Calculated properties

crystal; space group; case; theory; result; observed
Hf2IrPd; Cmcm; -; r2SCAN; "first-neighbor distance r(Hf–Ir) 2.65 Å; first-neighbor distance r(Hf–Pd) 2.78 Å"; -
Mg5In2Sn2; C2/m; -; r2SCAN; DOS at the Fermi level 0.36 per eV per atom; -
MgRu2O6; P-31m; -; r2SCAN; "mh (∥ ab) 3.8 m0; hole eff. mass (c direction) 1.4 m0"; -
Mg2PdGa3; P63/mmc; -; r2SCAN; "Ga–Ga nearest-neighbor distance 2.57 Å; first-neighbor distance r(Pd–Ga) 2.62 Å; first-neighbor distance r(Mg–Ga) 3.02 Å"; -
LaMoN3; Pm; -; r²SCAN + spin-orbit coupling; "energy separation of the spin-split valence bands 0.00 meV; SOC-induced conduction-band spin splitting 0.00 meV; spin-splitting coefficient α for conduction electrons 0.09 eV Å"; -
CuAlBr4; P-42c; -; r²SCAN+rVV10; splitting of the top two valence bands 0.02 eV; -
K3NaHf2Se6; C2/m; -; r²SCAN+rVV10; "first-neighbor distance r(Hf–Se) 2.69 Å; first-neighbor distance r(Na–Se) 2.92 Å; first-neighbor distance r(K–Se) 3.12 Å"; -
Mg2RuAl; P4mm; 99Ru Mössbauer spectrum; r2SCAN; "Ru isomer shift δ (vs. Ru metal) -0.45 mm/s; Ru quadrupole coupling constant 0.48 mm/s; EFG tensor eigenvalue Vzz for Ru 6.20 ×10²¹ V/m²; ηQ(Ru) 0.00"; -
SrEuNbVO6; P1; -; r²SCAN+U; "first-neighbor distance r(Nb–O) 1.98 Å; first-neighbor distance r(V–O) 1.99 Å; first-neighbor distance r(Eu–O) 2.50 Å; first-neighbor distance r(Sr–O) 2.53 Å"; -
CrSnSeF2; P4/mmm; -; r2SCAN; "imaginary part of the interband dielectric function at 3 eV 6.5; imaginary part of the interband dielectric function at 5 eV 2.7"; -
SrSiN2; P21/c; -; HSE06; calculated band gap 4.08 eV; band gap 4.2 eV (powder, diffuse reflectance)
C54 TiGe2; Fddd; -; r2SCAN; B0 122 GPa; -